Computed values

A neutral vacancy on the Zn sublattice (V_Zn) (site 3 of 4) in MgZn4S4Se in #160 (cell size N_atoms = 30) was studied in r²SCAN (remark: doubtful: the moment doesn't fit the electron count, so bands are partly filled on this k-mesh), where its total spin magnetic moment of the cell equals 1.75 μB and its largest atomic spin magnetic moment equals 0.230 μB.

Within LDA, Ba2SnGe5 in #38 is found to have an atomic volume of 25.1 Å³ per atom.

a monoclinic cobalt monogermanide(100) slab in #12 (11.4 Å thick) was studied in MS2 (remark: doubtful: it includes the strain energy of another functional's geometry), where its surface energy γ equals 2.12 J m-2.

A two-dimensional crystal of HfPtS2Te2 in #6 (2-layer slab) was studied in rev-vdW-DF2, where its density of states within about 0.2 eV of the Fermi energy equals 0.257 states/eV per atom.

In4Sb3As in I-42m was studied in GGA-PBEsol, where its density of states within about 0.4 eV of the Fermi energy equals 0.425 states/eV per atom.

Experiment gives SiO2 (P41212) a = 4.972, c = 6.922 Å (α-cristobalite) and a density of 2.26 g/cm³ (cristobalite, X-ray density, phase in fly ash sintered at 1200 C, X-ray diffraction). α-cristobalite silicon(IV) oxide was studied in GGA-PBEsol, where its unit-cell parameter a equals 5.047 angstrom, its c lattice constant equals 7.038 angstrom, its density equals 2.226 g/cc, its average nearest-neighbor distance equals 1.620 angstrom and its average distance between Si and its 4 nearest neighbours equals 1.620 angstrom.

Within MACE-MPA-0 (machine-learned potential), a Zn-for-Ga substitution (Zn_Ga) in Ga2AlAs3 in #44 (1 out of 10) is found to have an energy of substitution of 0.36 eV.

a PbHfS3(010) slab in #62 (3.8 Å thick) was studied in HSE, where its computed minimum vertical band gap equals 3.305 eV.

As measured, NiFe (P4/mmm) has a volume of 11.49 Å³/atom (diffraction). Within GGA-PBEsol, NiFe in R-3m is found to have an atomic volume of 10.8 Å³ per atom.

Within GGA-PBE, a GeSi3(001) slab in #12 (slab thickness 20.0 Å, H-passivated) is found to have an IP of 4.61 eV.

A two-dimensional crystal of CdGeSe2 in #160 (4-layer slab) was studied in LDA (remark: doubtful), where its vacuum work function equals 6.15 eV.

Within HSE06@PBE, an InAl2P3(11-20) slab in #156 (5.9 Å thick) is found to have a computed bandgap energy of 1.27 eV.

In experiments on PbS (Fm-3m), the electron affinity is 4.6 eV (300 K). The (11-20) surface of PbS in P63mc (8.2 Å film) was studied in GGA-PBE, where its E_vac − E_CBM equals 3.48 eV.

Within GGA-PBE, a LaPt2GeSi(010) slab in #25 (6.5 Å thick) is found to have a density of states within about 0.2 eV of the Fermi energy of 0.675 states/eV per atom.

Within AM05+U, a neutral Mn interstitial in Rb3Mn2Cl7 in I4/mmm (24-atom cell) (remark: doubtful: the moment doesn't fit the electron count, so bands are partly filled on this k-mesh) is found to have a total spin magnetic moment of the cell of 24.34 μB and a largest atomic spin magnetic moment of 4.629 μB.

Within GGA-PBEsol, an orthorhombic dicobalt phosphide(010) slab (3.5 Å thick) is found to have a vacuum work function of 4.90 eV.